Simulation summary

compound, space group, system, expt., functional, remark, computed smallest direct gap [eV]
rhombohedral Se2 Sn1 Zn1, No. 160, "2D sheet, 3-layer stack", -, PBE0@PBE, -, 1.495
SnHfS3, Pnma, "(010) surface, 3.7 Å film", -, HSE06 hybrid DFT, -, 2.944
hexagonal Br1 I2 Na3(11-20) surface, No. 187, thickness t = 4.3 Å, -, r²SCAN+D4, -, 4.798
Cd5SSe4, R3m, "(11-20) surface, 4.3 Å film", -, RPBE, -, 2.250
matlockite (PbFCl), P4/nmm, "(100) surface, 6.1 Å film", "bulk PbFCl (P4/nmm): optical gap = 4.59 eV (single crystal, transmission edge)", RPBE, -, 3.665
monoclinic Ag3 Cl5 Na2(0 1 0) surface, No. 12, thickness t = 5.9 Å, -, HSEsol, -, 3.430
wurtzite CdSe(10-10) surface, No. 186, thickness t = 14.9 Å, "bulk CdSe (hexagonal, P63mc): band gap = 1.7 eV", HSE06@PBE, -, 1.813
monoclinic Bi2 In1 Sb1 Te6, No. 6, "2D sheet, 2-layer stack", -, LDA (VWN), doubtful: the gap is so narrow that the bands may be crossed or inverted, 0.486
monoclinic Ga1 In1 S3(0 1 0) surface, No. 9, thickness t = 13.3 Å, bulk Ga1 In1 S3 (P61): band gap = 2.73 eV (imaging spectroscopic ellipsometry), DFT (PBEsol), -, 1.512
Li2SiO3, Cmc21, "(110) surface, 14.0 Å film", -, HSE06@PBE, -, 5.928
1T-SnSSe, -, -, -, PBE0@PBE, -, 2.680
orthorhombic As3 Ga2 In1(1 0 0) surface, No. 44, thickness t = 4.1 Å, -, DFT-LDA, -, 1.629